Compound & Symmetry & experimental value & Functional & Result \\
\hline
stephanite (Ag$_{5}$SbS$_{4}$) & - & volume = 21.06 Å³/atom (diffraction) & r2SCAN0 & volume 21.4 Å³ per atom \\
LiGaSe$_{2}$ & Pna2$_{1}$ & volume = 22.98 Å³/atom (diffraction) & revPBE+D3 & volume 22.4 Å³ per atom \\
Pd$_{2}$Ga & Pnma & formation enthalpy = -193 kJ/mol (give or take 0.021, by high-temperature direct synthesis calorimetry) & r2SCANh & formation energy -0.71 eV per atom \\
EuSe$_{2}$ & I4/mcm & - & r2SCAN0 & calculated band gap 2.10 eV \\
ScSI & Pmmn & - & DFT-HSE06 & calculated least direct gap 2.92 eV \\
monoclinic CrS & - & formation enthalpy = -155.65 kJ/mol, or -0.8066 eV/atom (monoclinic, 298 K) & DFT (LDA) & formation energy -0.58 eV per atom \\
AgAuTe4 & P2/c & band gap = 0 eV (metallic, no gap) & r2SCAN0 & calculated band gap 0.90 eV \\
IrAs$_{3}$ & Im$\bar{3}$ & - & AM05 & isotropic shear modulus 91.0 GPa; isotropic Young's modulus 226 GPa; isotropic Poisson's ratio 0.239; elastic constant C11 277 GPa; elastic constant C12 77.5 GPa; elastic constant C13 77.5 GPa \\